compound  space group  case  functional  remark  E_f [eV/atom]  observed
C1 Hf1 N2 Zr2  No. 164  -  PET-OMat-S (machine-learned potential)  -  -1.6  -
CrI2  Cmc21  sheet, 1 layer  PBE+D3(BJ)  -  -0.5  -
alpha-LiGaO2  R-3m  -  MACE-MPA-0 (machine-learned potential)  -  -2.1  -
ThP2  Pnma  -  PBEsol  -  -1.1  -
Cl1 Cs1  No. 221  -  r2SCAN  doubtful: it includes the strain energy of another functional's geometry  -2.2  formation enthalpy -443.1 kJ/mol (298.15 K, evaluated thermochemical data)
Pb4 S3 Sn1 Te2  No. 107  -  r2SCAN  -  -0.5  -
C5 Ge1 Si4 Sn2  No. 8  -  PBEsol  -  0.3  -
S3 Se1 Zn4  No. 38  -  LDA  -  -0.9  -
Si4 Ti1 Zr1  No. 11  -  PBE  -  -0.6  -
Mo2 S1 Se7 Sn2  No. 6  -  revPBE  doubtful: it includes the strain energy of another functional's geometry  -0.2  -
S2 V1  No. 164  2D form, 1 layer  SevenNet-l3i5 (machine-learned potential)  doubtful: it includes the strain energy of another functional's geometry  -0.8  -
As1 In6 P5  No. 8  -  PET-MAD-S 1.6 (machine-learned potential)  -  -0.4  -
Hf1 S6 Zr2  No. 164  -  PET-MAD-S 1.6 (machine-learned potential)  -  -1.5  -
Mo1 S1 Se1  No. 156  -  rev-vdW-DF2  doubtful: it includes the strain energy of another functional's geometry  -0.8  -
Ca4 Ge3 Sn1 Sr4  No. 6  -  RPBE+D3  doubtful: it includes the strain energy of another functional's geometry  -0.6  -
Bi2 Li9 Sb1  No. 71  -  WC  doubtful: it includes the strain energy of another functional's geometry  -0.6  -
As1 O4 P1  No. 62  -  LDA  doubtful: it includes the strain energy of another functional's geometry  -2.0  -
W3Pd3Si2Ge  P-6  -  LDA  -  -0.2  -
Ge1 O4 Si1  No. 31  -  r2SCAN  doubtful: it includes the strain energy of another functional's geometry  -2.4  -
N2 O1 Ti2  No. 36  -  revPBE  doubtful: it includes the strain energy of another functional's geometry  -1.7  -
Ge2 Pb1 Sn1  No. 156  -  PBE+D3  -  0.2  -
Li2 N8 Pt3 S1  No. 166  -  PBE  -  0.7  -
Ba2SrSc2S6  I4mm  -  PET-MAD-S 1.6 (machine-learned potential)  -  -2.3  -
S1 Si1 Te1  No. 24  -  PW91  -  -0.3  -
Bi3 S3 Sb1 Te3  No. 8  -  PET-OMat-S (machine-learned potential)  -  -0.2  -
I4 S1 Sb4 Se3  No. 6  -  PBE+D3(BJ)  -  -0.5  -
PtCuAl2  P21  -  PET-MAD-S 1.6 (machine-learned potential)  -  -0.7  -
Ge2 In1 Sb2 Sc1 Te8  No. 160  -  PET-OMat-S (machine-learned potential)  doubtful: it includes the strain energy of another functional's geometry  -0.3  -
Te1 Zn1  -  -  PBE+D3(BJ)  -  -0.4  formation enthalpy -120 kJ/mol, or -0.622 eV/atom (cubic)
MnFeNi  P3m1  -  PBEsol  -  0.0  -
Ge2 N4 Si1  No. 74  -  PBE  -  -0.3  -
Ge4 S2 Se1 Te1  No. 6  -  LDA  doubtful: it includes the strain energy of another functional's geometry  -0.2  -